Computed values

| Compound | Space group | Case | Functional | Remark | Result | experimental value |
|---|---|---|---|---|---|---|
| AgHg2GaTe4 | I-42m | - | PET-OMAD-S (machine-learned potential) | - | elastic tensor component C44 20.46 GPa; highest zone-center phonon frequency of the computed cell 191.6 cm^-1; Poisson's ratio (Voigt–Reuss–Hill average) 0.350; longitudinal sound velocity v_l (polycrystalline) 3.006 km s⁻¹; polycrystalline transverse sound velocity 1.445 km s⁻¹; Debye characteristic temperature from elastic data 151.9 K | - |
| Sn4SeS3 | Cm | - | r2SCAN+rVV10 | - | highest zone-center phonon frequency of the computed cell 245.5 cm^-1; mixing energy relative to SnS and SnSe in the P21/m structure 3.207 meV/atom | - |
| ferroelectric lithium tantalate | - | -3% [0001] uniaxial strain | DD-PBE0 | - | calculated direct band gap 5.884 eV | unstrained LiTaO3 (R3c): smallest direct gap 4.9 eV (298 K) |
| Hg4S3Te | P-4m2 | - | vdW-DF2 | - | volume per atom 32.4 Å3/atom | - |
| LaGaGe | P6/mmm | - | GGA-PBEsol | - | resistivity ρ at 300 K 52.8 μΩ cm | - |
| HfRhIrSn | F-43m | - | GGA-PBEsol | - | electronic density of states near the Fermi level (within about 0.2 eV) 0.766 states/eV per atom; average Fermi velocity 3.498 10⁵ m/s; polarization-averaged intraband plasma energy 4.055 eV; bulk resistivity × MFP, directional mean 11.87 10⁻¹⁶ Ω m² | - |
| Li3SiF7 | Cm | - | GGA-PBEsol | - | min. optical phonon freq. at Γ (imag. as negative) 57.87 cm^-1 | - |
| HgCd5S2Te4 | P3m1 | - | GGA-PBEsol | without LO-TO splitting | top zone-centre optical mode 268 cm^-1 | - |
| Cd2ZnSe3 | I-4m2 | - | GGA-PBEsol | - | min. optical phonon freq. at Γ (imag. as negative) 41.36 cm^-1; directionally averaged lattice thermal conductivity κ_L at 300 K 5.573 W m-1 K-1; κ_L perpendicular to c at 300 K 6.020 W m-1 K-1; Tr(κ_L)/3 at 300 K with zero isotopic mass variance 5.694 W m-1 K-1 | Cd2ZnSe3 (alloy, P63mc): thermal conductivity 2.449 W/(m K) (295 K, photopyroelectric diffusivity and effusivity) |
| SrRu2O6 | P-31m | under biaxial strain of -3% in the (0001) plane | GGA-PBEsol | - | min. optical phonon freq. at Γ (imag. as negative) 111.8 cm^-1 | - |
| Mo3AlNi2 | P3m1 | - | PET-OMat-S (machine-learned potential) | - | formation energy from the elements 0.11 eV/atom | - |
| ilmenite-type SnTiO3 | R-3 | - | GGA-PBEsol | - | Hill shear modulus 25.05 GPa; Young's modulus E in the Hill approximation 61.48 GPa; elastic tensor component C11 172.4 GPa; elastic tensor component C12 55.46 GPa; elastic tensor component C13 8.55 GPa | - |